Simulation summary

| Formula | Space group | Case | Functional | Remark | Computed smallest direct gap [eV] | experiment |
|---|---|---|---|---|---|---|
| alpha-Mg₂SiO₄ | - | r2SCAN-optimized structure | DD-r²SCANH | - | 8.98 | band gap = 7.8 eV (forsterite) |
| spinel In₂CdO₄ | Fd-3m | r2SCAN-optimized structure | r²SCAN0 | - | 3.65 | - |
| RuGa2 | Fddd | - | rev-vdW-DF2 | - | 0.81 | - |
| α-NiS | P6₃/mmc | - | r²SCANh | - | 2.25 | - |
| strontium magnesium tin selenide (SrMgSnSe₄) | Fdd2 | - | optB88-vdW | - | 1.71 | - |
| barium samarium indium selenide (Ba₂SmInSe₅) | Cmc2₁ | - | vdW-DF-cx | 4f levels left out | 0.98 | - |
| tetragonal AuCsBr₃ perovskite | - | cell and ions relaxed in r2SCAN+rVV10 | hybrid DFT (HSE06) | - | 0.78 | band gap = 1.6 eV |
| lead oxide (Pb₃O₄) | P4₂/mbc | r2SCAN-optimized structure | hybrid DFT (HSE06) | - | 2.16 | - |
| EuLiPSe₄ | Ama2 | - | optB88-vdW | - | 0.08 | optical gap = 2.0 eV (at an unstated temperature) |
| HgIn2Te4 | I-42m | on the r2SCAN+rVV10 structure | DD-r²SCANH with spin-orbit coupling | - | 1.06 | band gap = 0.9 eV (defect stannite, single crystal, 300 K, direct, E perpendicular to c, electroreflectance) |
| PbB₄O₇ | Pmn2₁ | - | r²SCAN0 | - | 7.42 | - |
| InNd₄SbS₉ | P4₃2₁2 | r2SCAN-optimized structure | an optimally tuned hybrid | 4f levels left out | 3.45 | - |
| lacunar spinel V₄AlS₈ | F-43m | - | LAK | - | 0.27 | - |
| Li₂WO₆Te | P2₁/c | r2SCAN-optimized structure | PBE0 | - | 5.67 | - |
| jamesonite FePb₄Sb₆S₁₄ | - | - | DFT (LDA) | - | 0.30 | - |
| CuHgSe₂O₆ | P2₁/c | r2SCAN-optimized structure | HISS | - | 4.75 | - |
| Cu₃PS₄ | Pmn2₁ | - | r²SCANh | - | 2.27 | - |
| vuorelainenite (V₂MnO₄) | - | - | HSEsol | - | 2.48 | - |
| Nb3Br8 | R-3m | - | PBE+D3 | - | 0.06 | optical gap = 0.37 eV (layer-dimerized low-temperature phase, single crystal, FTIR transmission spectroscopy) |
| AgSbO₃ | Fd-3m | r2SCAN-optimized structure | HSE06 with spin-orbit coupling | - | 2.00 | band gap = 2.3 eV (powder, spectroscopic ellipsometry) |
| CaZn2N2 | P-3m1 | on the r2SCAN structure | mBJ | - | 1.85 | band gap = 1.9 eV (crystalline CaZn2N2, powder, 300 K, optical absorption) |
| Pb2Nb2O3(SeO3)4 | C2/c | on the r2SCAN structure | LC-ωPBE | - | 8.97 | - |
| Rb₃Sb₂Br₉ | P-3m1 | - | hybrid DFT (HSE06) | - | 2.51 | optical gap = 2.48 eV (at an unstated temperature) |
| Bi₂O₂Se | I4/mmm | - | hybrid DFT (HSE06) | - | 2.19 | - |
| YCd₄O₁₀B₃ | Cm | - | DFT (PBE) | - | 2.10 | - |
| Rb2In2(Te4O10)(TeO3)2 | P-1 | - | hybrid DFT (HSE06) | - | 4.47 | - |
| empressite (AgTe) | - | cell and ions relaxed in r2SCAN+rVV10 | G0W0@r²SCAN | - | 0.80 | band gap = 0.73 eV (orthorhombic) |
| haydeeite (Cu₃MgO₆H₆Cl₂) | - | - | rev-vdW-DF2 | - | 0.89 | - |
| 2H-MoSe₂ | - | - | B3LYP | it relaxed far from the starting structure | 2.15 | smallest direct gap = 1.55 eV (single crystal, 300 K, A exciton transition energy, exciton binding not added, piezoreflectance) |
| Bi2Mo3O12 | P21/c | - | DFT (PBEsol) | - | 2.46 | band gap = 2.88 eV |
| MoNa₃O₄Cl | P4/nmm | r2SCAN-optimized structure | LC-ωPBE | - | 11.53 | - |
| high-temperature Ru₂Ge₃ | - | - | DFT (r2SCAN) | - | 0.46 | band gap = 0.34 eV (high-temperature, thermal gap) |